Simulation summary

Ca2TeSe (space group R-3m) by r²SCAN+rVV10 -> first-order pressure coefficient of the electronic gap -62.3 meV/GPa, calculated volume deformation potential of the band gap a$_V$ 2.93 eV, calculated volume deformation potential of the minimum direct band gap 1.57 eV, bulk modulus B 47.0 GPa
SnCO3 (space group Pnma) by r²SCAN+rVV10 -> first-order pressure coefficient of the electronic gap -117 meV/GPa, calculated volume deformation potential of the band gap a$_V$ 2.47 eV, calculated volume deformation potential of the minimum direct band gap 2.87 eV, bulk modulus B 21.0 GPa
C$_2$H$_9$NO$_6$P$_2$ (space group P$\bar{1}$, triclinic) by r²SCAN+rVV10 -> first-order pressure coefficient of the electronic gap 122 meV/GPa, calculated volume deformation potential of the band gap a$_V$ -3.18 eV, calculated volume deformation potential of the minimum direct band gap -2.92 eV, bulk modulus B 26.0 GPa
CaB$_3$O$_3$(OH)$_5$·H$_2$O (space group P$\bar{1}$, triclinic) by r²SCAN+rVV10 -> first-order pressure coefficient of the electronic gap 123 meV/GPa, calculated volume deformation potential of the band gap a$_V$ -4.73 eV, calculated volume deformation potential of the minimum direct band gap -4.84 eV, bulk modulus B 38.6 GPa
Rb$_3$Ni$_2$PaO$_6$ (space group C2/m, monoclinic) by r²SCAN+U -> first-order pressure coefficient of the electronic gap -0.7 meV/GPa, calculated volume deformation potential of the band gap a$_V$ 0.07 eV, calculated volume deformation potential of the minimum direct band gap 0.28 eV, fractional change in magnetic moment per fractional change in volume -0.01, bulk modulus B 94.6 GPa
Sr$_2$Zn$_2$O$_2$TeSe (space group P3m1, trigonal) by r²SCAN -> first-order pressure coefficient of the electronic gap 47.4 meV/GPa, calculated volume deformation potential of the band gap a$_V$ -2.63 eV, calculated volume deformation potential of the minimum direct band gap -2.63 eV, bulk modulus B 55.5 GPa
Ca2TiTaO6 (space group C2/m) by r²SCAN+U -> first-order pressure coefficient of the electronic gap -21.2 meV/GPa, calculated volume deformation potential of the band gap a$_V$ 3.69 eV, calculated volume deformation potential of the minimum direct band gap 2.60 eV, fractional change in magnetic moment per fractional change in volume 0.40, bulk modulus B 174 GPa
K2S2 (space group P-62m) by r²SCAN+rVV10 -> first-order pressure coefficient of the electronic gap 7.4 meV/GPa, calculated volume deformation potential of the band gap a$_V$ -0.16 eV, calculated volume deformation potential of the minimum direct band gap -1.08 eV, bulk modulus B 22.0 GPa
LaAlWO$_6$ (space group P312, trigonal) by r²SCAN -> first-order pressure coefficient of the electronic gap 1.9 meV/GPa, calculated volume deformation potential of the band gap a$_V$ -0.28 eV, calculated volume deformation potential of the minimum direct band gap -0.28 eV, bulk modulus B 149 GPa
low-temperature 4H-strontium manganese trioxide by r²SCAN+U -> first-order pressure coefficient of the electronic gap 17.0 meV/GPa, calculated volume deformation potential of the band gap a$_V$ -2.35 eV, calculated volume deformation potential of the minimum direct band gap -2.35 eV, fractional change in magnetic moment per fractional change in volume 0.42, bulk modulus B 138 GPa [observed: SrMnO3 (6-layer polytype, P63/mmc): bulk modulus = 143.7 GPa (powder, synchrotron XRD in diamond anvil cell)]
ZnNbF6 (space group C2/m) by r²SCAN -> first-order pressure coefficient of the electronic gap -19.2 meV/GPa, calculated volume deformation potential of the band gap a$_V$ 0.47 eV, calculated volume deformation potential of the minimum direct band gap 0.36 eV, fractional change in magnetic moment per fractional change in volume 0.03, bulk modulus B 24.7 GPa
BaAg$_2$SiO$_4$ (space group I$\bar{4}$2m, tetragonal) by r²SCAN -> first-order pressure coefficient of the electronic gap 10.8 meV/GPa, calculated volume deformation potential of the band gap a$_V$ -1.04 eV, calculated volume deformation potential of the minimum direct band gap -1.89 eV, bulk modulus B 96.4 GPa